SCAN+rVV10 run on Zr3O (R-3c), +0.75% uniaxial strain along [11-20] finished: density of states within about 0.2 eV of the Fermi level = 0.394 states/eV per atom
hybrid DFT (HSE06) run on PtCd4 (Ccce), lattice parameters set to PtSn4 values finished: calculated band gap = 0.0 eV
DFT (r2SCAN) run on TaMnAl2 (P4/mmm) (remark: doubtful: it relaxed to a cell whose proportions differ from the given one's by over 8%) finished: net magnetic moment = 0.8 μB per atom
hybrid DFT (HSE06) run on GaAl5As6 (Pmm2), pressure: 0.5 GPa finished: calculated smallest direct gap = 2.096 eV
DFT-LDA run on PuRu2 (P63/mmc) finished: net magnetic moment = 1.4 μB per atom
Stillinger-Weber (force field) run on ordered Zn0.5Cd0.5S0.5Se0.25Te0.25 (Aem2) finished: volume = 25 Å³ per atom
r2SCAN-L run on CS2 (Cmce), pressure: 1.5 GPa finished: calculated smallest direct gap = 2.715 eV
CHGNet 0.3.0+D3(BJ) (machine-learned potential) run on C5H10N2O6 (P2_1) (remark: doubtful: it relaxed to a cell whose proportions differ from the given one's by over 8%) finished: volume = 9 Å³ per atom [expt.: volume 9.01 Å³/atom (80 K, diffraction)]